Simulation summary

Q: What does MEAM (force field) give for TiPt5 (space group Cmmm)?
A: The volume is 15.2 Å3/atom.

Q: What does r2SCAN give for HfTiGe (space group P-62m)?
A: The volume is 17.6 Å3/atom.

Task: estimate the PET-OMAD-S+D3(BJ) (machine-learned potential) result for hexagonal Ti2Si (space group P63/mmc).
Answer: volume 14.1 Å3/atom

Q: What does LDA give for tetragonal Zn2In3 (space group P4/mbm)?
A: The volume is 20.5 Å3/atom.

Q: What does HSE06 give for cubic ordered BaTe0.25Se0.75 (space group Im-3m)?
A: The volume is 32.9 Å3/atom.

Q: What does PET-OMat-S (machine-learned potential) give for TiBi4 (space group P4/mcc) (remark: doubtful: it relaxed to a cell whose proportions differ from the given one's by over 8%)?
A: The volume is 30.8 Å3/atom.

Q: What does PBEsol give for Hf3Si (space group I-4)?
A: The volume is 19.3 Å3/atom.

Task: estimate the PBEsol result for orthorhombic K2Ag2ZrS4 (space group C222).
Answer: volume 25.4 Å3/atom

Q: What does r2SCAN+D3(BJ) give for Ti8AgPdZn2 (space group I4/mmm)?
A: The volume is 15.9 Å3/atom.

Q: What does r2SCAN give for orthorhombic V4Co2Ni3 (space group Fmm2)?
A: The volume is 11.5 Å3/atom.

Task: estimate the r2SCAN result for triclinic Al4B4P2Sb5As (space group P1).
Answer: volume 20.7 Å3/atom

Q: What does PBEsol give for orthorhombic ordered Hf0.2Ti0.8N (space group Immm)?
A: The volume is 9.8 Å3/atom.

Task: estimate the rev-vdW-DF2 result for monoclinic Ta2MoWS3Se5 (space group Cm).
Answer: volume 20.3 Å3/atom

Task: estimate the PBEsol result for tetragonal BaLaTi2O6 (space group P4/mmm).
Answer: volume 12.2 Å3/atom

Q: What does MACE-MPA-0+D3(BJ) (machine-learned potential) give for Ca2AlBiO6 (space group P21/c)?
A: The volume is 12.0 Å3/atom.

Task: estimate the PBEsol result for trigonal In4NP3 (space group P3m1).
Answer: volume 22.8 Å3/atom

Task: estimate the r2SCAN result for rhombohedral Bi2Se3 (bismuth triselenide) (space group R-3c).
Answer: volume 31.5 Å3/atom
In experiments on Bi2Se3 (R-3m), the volume is 28.38 Å³/atom (diffraction).

Q: What does PBEsol give for trigonal La2AgIn3 (space group P3m1)?
A: The volume is 26.6 Å3/atom.

Task: estimate the PET-MAD-S 1.6 (machine-learned potential) result for monoclinic Ir3Al4 (space group C2/m).
Answer: volume 14.8 Å3/atom

Task: estimate the r2SCAN result for tetragonal EuCoRuSi2 (space group I-4m2).
Answer: volume 16.4 Å3/atom

Q: What does LDA give for stishovite (SiO2) (space group P42/mnm)?
A: The volume is 7.7 Å3/atom.
In the lab, SiO2 (P42/mnm) shows a volume of 7.75 Å³/atom (diffraction).

Task: estimate the rev-vdW-DF2 result for monoclinic Ge2TeSe2S4 (space group C2/m).
Answer: volume 22.7 Å3/atom

Task: estimate the r2SCAN result for rhombohedral Sr2OsRhO6 (space group R-3).
Answer: volume 12.4 Å3/atom

Q: What does r2SCAN+rVV10 give for tetragonal Nb2Pt (space group P4/nmm)?
A: The volume is 17.1 Å3/atom.

Task: estimate the PBEsol result for orthorhombic ordered Sn0.25Si0.75 (space group Pmmn).
Answer: volume 23.2 Å3/atom

Q: What does PBEsol give for orthorhombic Rb2K4AsBi (space group Amm2)?
A: The volume is 42.8 Å3/atom.

Q: What does SevenNet-l3i5 (machine-learned potential) give for tetragonal CeSeCl (space group P4/nmm)?
A: The volume is 24.6 Å3/atom.

Q: What does r2SCAN+SOC give for orthorhombic MgZr3 (space group Pmmn)?
A: The volume is 22.7 Å3/atom.

Q: What does PBEsol give for hexagonal CoNi (space group P-6m2)?
A: The volume is 10.4 Å3/atom.

Task: estimate the r2SCAN result for tetragonal V5Se4 (space group I4/m).
Answer: volume 15.9 Å3/atom

Task: estimate the LDA result for orthorhombic ordered Cd0.75Hg0.25Se (space group Pmn21).
Answer: volume 27.7 Å3/atom

Task: estimate the r2SCAN result for orthorhombic Ni3Cu5 (space group Fmmm).
Answer: volume 11.0 Å3/atom